TlAgTe₂ (#119) / revTPSS / volume per atom: 28.1 Å3/atom; vs measured: volume = 29.23 Å³/atom (diffraction)
orthorhombic aluminium tungstate / BEEF-vdW / volume per atom: 16.0 Å3/atom
Ir3Ge7-type trimolybdenum heptaantimonide / PBE+D3 / volume per atom: 21.7 Å3/atom
SrSeO4 (P21/c) / DFT (PBE) / volume per atom: 15.3 Å3/atom; vs measured: volume = 14.52 Å³/atom (diffraction)
SrIn₂As₂ (#194) / vdW-DF3-opt2 / volume per atom: 28.5 Å3/atom
Sn₄As₃ (#166) / r²SCAN+D3 / volume per atom: 24.8 Å3/atom; vs measured: volume = 24.76 Å³/atom (diffraction)
Fe2Mo3O8 (P63mc) / BLYP / volume per atom: 11.6 Å3/atom; vs measured: volume = 11.20 Å³/atom (diffraction)
Tl4Nb2S11 (P-1) / r²SCAN-L / volume per atom: 26.9 Å3/atom; vs measured: volume = 25.44 Å³/atom (diffraction)
La₃Si₂ (#127) / optB86b-vdW / volume per atom: 27.3 Å3/atom
La₄InSbS₉ (#92) / BLYP / volume per atom: 27.7 Å3/atom; vs measured: volume = 24.90 Å³/atom (293 K, diffraction)
willemite-type zinc orthogermanate / DFT (PBE) / volume per atom: 13.9 Å3/atom; vs measured: volume = 13.41 Å³/atom (diffraction)
caesium silver bismuth chloride double perovskite / optB88-vdW / volume per atom: 31.5 Å3/atom; vs measured: volume = 31.43 Å³/atom (293 K, diffraction)
AlB2-type chromium diboride / r²SCAN0 / volume per atom: 8.0 Å3/atom; vs measured: volume = 7.82 Å³/atom (diffraction)
AgIO₃ (silver(I) iodate) (#29) / r²SCAN0 / volume per atom: 15.7 Å3/atom; vs measured: volume = 15.94 Å³/atom (diffraction)
Na2Ti6O13 (C2/m) / revTPSS / volume per atom: 12.3 Å3/atom; vs measured: volume = 12.20 Å³/atom (diffraction)
Ti₂InC MAX phase / DFT-LDA / volume per atom: 14.3 Å3/atom